Formula	Symmetry	System	Theory	Remark	Result	observed
Ta₂NbSi	#40	-	GGA-PBEsol	-	electronic density of states near the Fermi level (within about 0.4 eV) 0.972 states/eV per atom; highest Γ-point phonon frequency of the simulation cell 268.4 1/cm	-
MgNbCu₄	#216	-	LDA	-	electronic density of states near the Fermi level (within about 0.2 eV) 0.831 states/eV per atom	-
TaNiCuSi2	I-4m2	-	GGA-PBEsol	-	electronic density of states near the Fermi level (within about 0.2 eV) 0.215 states/eV per atom; Voigt–Reuss–Hill shear modulus 74.35 GPa; polycrystalline Young's modulus (Hill) 198.8 GPa; elastic stiffness c11 261.4 GPa; elastic stiffness c12 185.0 GPa; elastic stiffness c13 160.1 GPa	-
NbRuSi	#187	+2% biaxial strain in the (10-10) plane	LDA (VWN)	-	computed band gap 0.00 eV	unstrained NbRuSi (TiFeSi type, oI36, Ima2): band gap 0 eV (a metal, no gap)
W₅TaN₆	#156	-	GGA-PBEsol	doubtful	electrical resistivity at 300 K 132.3 μΩ cm	-
FrLiHgTe₂	#119	-	r²SCAN	doubtful	mean clamped-ion dielectric constant 6.697; static refractive index n(0) averaged over directions 2.588	-
indium monosulfide	#58	-	GGA-PBEsol	-	lattice thermal conductivity at 300 K, averaged over x, y and z 4.282 W/mK; directionally averaged lattice thermal conductivity at 300 K without isotope scattering 4.291 W/mK	-
GaAl4As4Sb	I-4m2	-	GGA-PBEsol	doubtful	mean clamped-ion dielectric constant 10.97; static refractive index n(0) averaged over directions 3.313	-
ordered Cs₀.₅K₀.₅H	#160	on the lattice of RbKH2	r²SCAN	-	static dielectric constant κ 6.6	-
CaYAgIn	#216	-	M06-SX	-	electronic density of states near the Fermi level (within about 0.2 eV) 0.361 states/eV per atom; average Fermi velocity 7.937 10⁵ m/s	-
TaRh₂Ga	#123	-	GGA-PBEsol	-	mean ρ_0 × λ over crystal directions 9.188 10⁻¹⁶ Ω m²; in-plane ρλ product 8.675 10⁻¹⁶ Ω m²; ρ_0λ along c 10.42 10⁻¹⁶ Ω m²; Poisson's ratio from the Hill-averaged bulk and shear moduli 0.305; longitudinal acoustic velocity (polycrystalline average) 5.392 km s⁻¹; transverse elastic wave velocity in the polycrystal 2.856 km s⁻¹	-
tetradymite-type Bi2Te2Se	R-3m	+1.8% shear strain between [11-20] and [1-100]	r2SCAN+D4	-	computed minimum direct energy gap 0.573 eV	unstrained Bi2Te2Se (R-3m): band gap 0.3 eV
ZrTaRu₂	#123	-	SCAN+rVV10	-	formation energy -0.58 eV atom⁻¹	-
TaWMo2S8	P3m1	-	rVV10	-	elastic stiffness c33 58.51 GPa; elastic stiffness c44 11.65 GPa; Poisson's ratio from the Hill-averaged bulk and shear moduli 0.258	-
Li₂Mg₂TlGaO₆	#5	+0.75% biaxial strain in the (001) plane	r²SCAN	without LO-TO splitting	maximum zone-center phonon frequency (no LO-TO splitting) 590 1/cm	-
MgZnCdSeTe2	C2	-	r²SCAN	-	ρ_calc 4.943 g cm⁻³; avg. NN distance r_NN 2.622 angstrom; lattice parameter a 6.264 angstrom; lattice constant b 18.44 angstrom; cell length c 6.239 angstrom; cell angle beta (conventional cell) 90.21 degrees	-
6H-lead(II) iodide	-	-	HSE	-	computed band gap 2.94 eV	PbI2 (P-3m1): band gap 2.32 eV (298 K, direct)
molybdenum phosphide	#187	+2.4% uniaxial strain along [1-100]	r²SCAN	without LO-TO splitting	maximum zone-center phonon frequency (no LO-TO splitting) 406 1/cm	unstrained MoP (P-6m2): highest zone-centre phonon 409 cm⁻¹ (single crystal, Raman at room temperature)
FeAlF₅	#71	-	r²SCAN	-	maximum local spin moment 3.532 μB	-
Al₂SiSe	#122	on the lattice of Al2SiTe	HSE	-	computed band gap 1.95 eV	-
BaPbPtO₃	#12	-	GGA-PBEsol	-	formation energy -1.41 eV atom⁻¹	-
ordered Rb₀.₅K₀.₅Br	#166	-	r2SCAN0+SOC	-	computed band gap 6.37 eV	-
Mg2ZnO3	P-6m2	-	M11	-	computed band gap 9.55 eV	-
SrCaAgP	F-43m	-	HSE	-	computed minimum direct energy gap 0.429 eV	-
La2AlCd	P4/mmm	-	HISS	-	volume 29.2 Å³ per atom	-
SrCa₃Ag₆Al₂	#160	-	r²SCAN	without LO-TO splitting	maximum zone-center phonon frequency (no LO-TO splitting) 227 1/cm	-
NaH2SI	Pmma	-	HSE	-	m_e* 0.35 mₑ	-
SrMgPt2Sn	I-4m2	-	PET-MAD-S 1.6 (machine-learned potential)	-	elastic stiffness c44 33.04 GPa; Poisson's ratio from the Hill-averaged bulk and shear moduli 0.339; longitudinal acoustic velocity (polycrystalline average) 3.638 km s⁻¹; transverse elastic wave velocity in the polycrystal 1.794 km s⁻¹; Debye temperature (elastic) 213.1 K	-
TaCuPtPd	#119	-	GGA-PBEsol	-	electronic density of states near the Fermi level (within about 0.2 eV) 0.879 states/eV per atom; average Fermi velocity 2.388 10⁵ m/s; Voigt–Reuss–Hill shear modulus 65.99 GPa; polycrystalline Young's modulus (Hill) 181.4 GPa; elastic stiffness c11 295.6 GPa; elastic stiffness c12 221.4 GPa	-
AgTaNb₂W₄	#12	-	PET-OMat-S (machine-learned potential)	-	min. optical phonon freq. at Γ (imag. as negative) 78.31 1/cm	-
TiSiC₂	#115	-	r²SCAN	-	formation energy -0.27 eV atom⁻¹	-
tungsten monohydride	#194	-	HISS+SOC	-	min. optical phonon freq. at Γ (imag. as negative) 154.0 1/cm	-